{"formula": "HfVF8", "sg": "Cccm", "xc": "r2SCAN+rVV10", "mean atomic volume [Å^3/atom]": 13.4}
{"formula": "Be3O(CN2)2", "sg": "I-4m2", "xc": "r2SCAN meta-GGA", "mean atomic volume [Å^3/atom]": 8.8}
{"formula": "Li2GeO3", "sg": "Cmc21", "measured": "volume = 10.66 Å³/atom (diffraction)", "xc": "DFT (PBE)", "mean atomic volume [Å^3/atom]": 11.0}
{"formula": "KBa2Al2F11", "sg": "I4/mmm", "xc": "r2SCAN meta-GGA", "mean atomic volume [Å^3/atom]": 15.5}
{"formula": "LuInN2", "sg": "R-3m", "xc": "HSEsol", "mean atomic volume [Å^3/atom]": 12.7}
{"formula": "CsBaLuI6", "sg": "P-31c", "xc": "DFT (PBE)", "mean atomic volume [Å^3/atom]": 57.4}
{"formula": "CsCuCl2", "sg": "R-3m", "xc": "r2SCAN+rVV10", "mean atomic volume [Å^3/atom]": 30.8}
{"formula": "Ba3In2P4", "sg": "C2/c", "xc": "HSE06 hybrid DFT", "mean atomic volume [Å^3/atom]": 30.2}
{"formula": "KCd4P3", "sg": "Amm2", "measured": "KCd4P3 (R-3m): volume = 24.20 Å³/atom (200 K, diffraction)", "xc": "r2SCAN meta-GGA", "mean atomic volume [Å^3/atom]": 25.7}
{"formula": "Th3SbO6", "sg": "R3m", "xc": "r2SCAN+rVV10", "mean atomic volume [Å^3/atom]": 16.7}
{"formula": "Mg2Ni5CuB", "sg": "I4/mmm", "xc": "r2SCAN meta-GGA", "mean atomic volume [Å^3/atom]": 11.3}
{"formula": "AgPbF8", "sg": "P2_1/c", "xc": "DFT (PBE)", "mean atomic volume [Å^3/atom]": 18.0}
{"formula": "Ca2Zr3O8", "sg": "C2/m", "xc": "r2SCAN meta-GGA", "mean atomic volume [Å^3/atom]": 14.3}
{"formula": "YAuGe", "sg": "Imm2", "measured": "YAuGe (P63mc): volume = 20.52 Å³/atom (diffraction)", "xc": "r2SCAN meta-GGA", "mean atomic volume [Å^3/atom]": 20.8}
{"formula": "zirconium nitride iodide", "sg": "P-3m1", "xc": "r2SCAN+rVV10", "mean atomic volume [Å^3/atom]": 22.0}
{"formula": "CsBiTiS4", "sg": "P2_1", "xc": "r2SCAN+rVV10", "mean atomic volume [Å^3/atom]": 29.1}